{"formula": "Sn₃TeSeS₄", "case": "two-dimensional crystal", "xc": "HSE06@PBE", "computed direct band gap [eV]": 1.925}
{"formula": "Ta₂Co", "sg": "I4/mcm, No. 140", "case": "biaxially strained by -2% in the (110) plane", "xc": "r2SCAN", "atomic volume [Å³ per atom]": 15, "measured": "unstrained Ta2Co (I4/mcm): volume = 15.49 Å³/atom (diffraction)"}
{"formula": "Ag₂NiAu", "sg": "P4/mmm, No. 123", "case": "1.5 GPa", "xc": "r2SCAN", "change in cell volume [%]": -1.072}
{"formula": "AgCuAl₄", "sg": "C2/m, No. 12", "xc": "r2SCAN", "crystal density [g/cm3]": 5.016, "mean nearest-neighbour distance [Å]": 2.738, "a-axis length [Å]": 8.735, "cell length b [Å]": 3.885, "c-axis length [Å]": 5.769, "cell angle beta (conventional cell) [degrees]": 109.1}